Calculated properties

Compound	Symmetry	System	Theory	Remark	Highest phonon wavenumber at q = 0 (without LO–TO splitting) [1/cm]	measured
TiMo	Cmmm, #65	[001] axis strained uniaxially by +2%	LDA	without LO-TO splitting	239	-
Si-II	-	[110] axis strained uniaxially by +4.5%	MACE-MPA-0 (machine-learned potential)	without LO-TO splitting	235	unstrained Si (diamond cubic, Fd-3m): highest zone-centre phonon = 520.4 cm⁻¹ (Raman spectroscopy)
GaAl5P3As3	P3m1, #156	ε_biax = +2% in the (0001) plane	GGA-PBEsol	without LO-TO splitting	447	-
YSc2In3N6	Cm, #8	-	PET-OMat-S+D3(BJ) (machine-learned potential)	without LO-TO splitting	597	-
tetragonal perovskite BaTiO3	-	-	PET-OMAD-S (machine-learned potential)	without LO-TO splitting	520	highest zone-centre phonon = 520 cm⁻¹ (tetragonal perovskite, powder, 300 K, Raman spectroscopy)
ordered Ga0.5Al0.5P0.5As0.5	R3m, #160	ε_biax = +0.5% in the (11-20) plane	GGA-PBEsol	without LO-TO splitting	417	-
Li2CdPb	Fm-3m	-	LDA	without LO-TO splitting	320	-
TaCu5	P6322	-	PET-MAD-S 1.6 (machine-learned potential)	without LO-TO splitting	235	-